First-principles data

ordered CdTe0.2S0.8 (space group I-4) | r2SCAN+rVV10 | shear modulus 16 GPa | Young's modulus 43 GPa
MoBr3 (space group P63/mcm) | r2SCAN+U+rVV10 | shear modulus 6 GPa | Young's modulus 16 GPa
KMg2Al3Si2O10F2 (space group C2) | r2SCAN meta-GGA | shear modulus 38 GPa | Young's modulus 95 GPa
Sr4Tl2N (space group I41/amd) | r2SCAN meta-GGA | shear modulus 24 GPa | Young's modulus 59 GPa
Y2AgHg (space group Fm-3m) | r2SCAN meta-GGA | shear modulus 29 GPa | Young's modulus 77 GPa
LiIr3 (space group Imm2) | r2SCAN meta-GGA | shear modulus 126 GPa | Young's modulus 325 GPa
MgPt2 (space group Fd-3m) | r2SCAN meta-GGA | shear modulus 57 GPa | Young's modulus 153 GPa
TlSn2Te3 (space group Immm) | r2SCAN+rVV10 | shear modulus 16 GPa | Young's modulus 42 GPa
Suzuki-phase Na6MgBr8 | r2SCAN meta-GGA | shear modulus 12 GPa | Young's modulus 30 GPa
WRe2B (space group Cmcm) | r2SCAN meta-GGA | shear modulus 193 GPa | Young's modulus 495 GPa
Tb2MgS4 (space group Fd-3m) | r2SCAN meta-GGA | shear modulus 26 GPa | Young's modulus 70 GPa
Cu2NiO2 (space group C2/c) | r2SCAN meta-GGA | shear modulus 23 GPa | Young's modulus 64 GPa
FePS (space group P21/c) | r2SCAN meta-GGA | shear modulus 150 GPa | Young's modulus 349 GPa
Ho3As2S (space group Immm) | r2SCAN meta-GGA | shear modulus 63 GPa | Young's modulus 153 GPa
zircon-type YCrO4 | r2SCAN+U | shear modulus 50 GPa | Young's modulus 134 GPa
rhombohedral Sb2Te3 (space group R-3m) | r2SCAN meta-GGA | shear modulus 15 GPa | Young's modulus 36 GPa [experiment: shear modulus = 18 GPa (polycrystal, 300 K, resonant ultrasound), Young's modulus = 45 GPa (polycrystal, 300 K, resonant ultrasound)]
Ba2MoO4 (space group Immm) | r2SCAN+U | shear modulus 60 GPa | Young's modulus 154 GPa
Y4MnSe7 (space group Cm) | r2SCAN meta-GGA | shear modulus 30 GPa | Young's modulus 79 GPa
ZnFeRhO4 (space group Imma) | r2SCAN+U | shear modulus 62 GPa | Young's modulus 167 GPa
ErFe8Al4 (space group I4/mmm) | r2SCAN meta-GGA | shear modulus 64 GPa | Young's modulus 164 GPa
LaHgAl (space group C2/m) | r2SCAN meta-GGA | shear modulus 38 GPa | Young's modulus 96 GPa
Cu2BeGeSe4 (space group I-42m) | r2SCAN meta-GGA | shear modulus 35 GPa | Young's modulus 90 GPa
ordered Mg0.25Hg0.5Cd0.25S (space group I-42m) | r2SCAN meta-GGA | shear modulus 16 GPa | Young's modulus 45 GPa
SiAsS (space group P-1) | r2SCAN+D4 | shear modulus 13 GPa | Young's modulus 32 GPa